DFT results

PET-OMAD-S (machine-learned potential) gives Ta2RuPt in I4/mmm (remark: without LO-TO splitting) a top zone-centre optical mode of 202 cm^-1.
PET-OMAD-S (machine-learned potential) gives L12 ZrIr3 in Pm-3m (remark: without LO-TO splitting) a top zone-centre optical mode of 209 cm^-1.
LDA gives RuO2 in P42/mnm (remark: without LO-TO splitting) a top zone-centre optical mode of 755 cm^-1. Experimentally, RuO2 (P42/mnm) has a highest zone-centre phonon of 716 cm⁻¹ (rutile, single crystal, B2g, highest of Raman-active modes only, Raman scattering).
PBEsol predicts that LuVS4 in I41/amd (remark: without LO-TO splitting) has a top zone-centre optical mode of 518 cm^-1.
PBEsol predicts that InBN2 in P-4m2 (remark: without LO-TO splitting) has a top zone-centre optical mode of 881 cm^-1.
r2SCAN gives LaRuC in P4/nmm (remark: without LO-TO splitting) a top zone-centre optical mode of 477 cm^-1.
PBEsol predicts that ilmenite magnesium titanate (remark: without LO-TO splitting) has a top zone-centre optical mode of 702 cm^-1. As measured, it has a highest zone-centre phonon of 714 cm⁻¹ (powder, 293 K, Raman spectroscopy).
optB88-vdW predicts that B2 RhY in Pm-3m (remark: without LO-TO splitting) has a top zone-centre optical mode of 139 cm^-1.
PBEsol gives cristobalite-type boron phosphate in I-4 (remark: without LO-TO splitting) a top zone-centre optical mode of 1098 cm^-1.
PBE predicts that CaSe in Fm-3m (on the lattice of PbSe) (remark: without LO-TO splitting) has a top zone-centre optical mode of 118 cm^-1. Experimentally, unstrained CaSe (Fm-3m) has a highest zone-centre phonon of 168 cm⁻¹ (single crystal, infrared reflection).
PBEsol gives potassium sulfide in Fm-3m (+3% uniaxial deformation along [111]) (remark: without LO-TO splitting) a top zone-centre optical mode of 168 cm^-1.
PBEsol gives RbInTe2 in I4/mcm (remark: without LO-TO splitting) a top zone-centre optical mode of 183 cm^-1.
GFN1-xTB (tight binding) gives white tin (tin) (biaxially strained by -2.4% in the (001) plane, cell otherwise fixed) (remark: without LO-TO splitting) a top zone-centre optical mode of 235 cm^-1. In experiments on unstrained Sn (beta-Sn, body-centred tetragonal, I41/amd), the highest zone-centre phonon is 125.1 cm⁻¹ (300 K, Raman scattering).
PW91 predicts that ordered Sc0.25Ga0.25Al0.5N in P-42m (under biaxial strain of +2.4% in the (001) plane) (remark: without LO-TO splitting) has a top zone-centre optical mode of 678 cm^-1.
PBEsol predicts that naquite (iron monosilicide) (pressurized to 1.5 GPa) (remark: without LO-TO splitting) has a top zone-centre optical mode of 486 cm^-1. Measurements on FeSi (cubic B20, P213) at ambient pressure find a highest zone-centre phonon of 454 cm⁻¹ (single crystal, 4 K, far-infrared reflectivity).
PBEsol predicts that AuIn2 in Fm-3m (remark: without LO-TO splitting) has a top zone-centre optical mode of 120 cm^-1.